Simulation summary

[r2SCAN] Cd3HgS2Se2 in R3m, (11-20) biaxial strain, ε = -0.8%: energy relative to the unstrained cell = 1.025 meV/atom, mean in-plane stress, positive in tension = -0.636 GPa
[GW (G0W0 from HSE06)] ε-indium(II) selenide in P-6m2, +1.2% uniaxial deformation along [11-20]: calculated band gap = 1.47 eV [observed: unstrained InSe (P-6m2): band gap 1.31 eV (4 K, near-band-edge photoluminescence peak)]
[r2SCAN] titanium in Pm-3n: density of states within about 0.2 eV of the Fermi level = 1.438 states/eV per atom, spin polarisation near the Fermi level = -31.60 %, largest spin moment on one atom = 0.618 μB
[PBEsol] chromium ditelluride in Pnnm, (001) biaxial strain, ε = +0.5% (remark: not the ground state): net magnetic moment = 0.00 μB per atom [observed: unstrained CrTe2 (P-3m1): saturation moment per atom 0.5667 μB]